Computed values

[MACE-MPA-0 (machine-learned potential)] Pb2Cd4S3Se3 (P3m1): average volume per atom = 31.2 Å3/atom
[PBE] WHfTaC3 (I4mm): average volume per atom = 11.3 Å3/atom
[PBEsol] MoWGeSi3 (Cm), uniaxial strain ε = +1.5% along [100]: average volume per atom = 13.9 Å3/atom
[PET-OMat-S (machine-learned potential)] In2AlAs3 (I-4m2): average volume per atom = 27.4 Å3/atom
[r2SCAN] AlSb: average volume per atom = 29.5 Å3/atom [measured: volume = 28.86 Å³/atom (diffraction)]
[PBEsol] Ni3PdGe4 (Pm): average volume per atom = 13.8 Å3/atom
[rev-vdW-DF2] SnO (Pmn2_1): average volume per atom = 19.0 Å3/atom [measured: SnO (P4/nmm): volume = 18.13 Å³/atom (296 K, diffraction)]
[PET-OMat-S (machine-learned potential)] B11 CuTi, uniaxial strain ε = +0.75% along [110]: average volume per atom = 14.4 Å3/atom [measured: unstrained CuTi (P4/nmm): volume = 14.22 Å³/atom (diffraction)]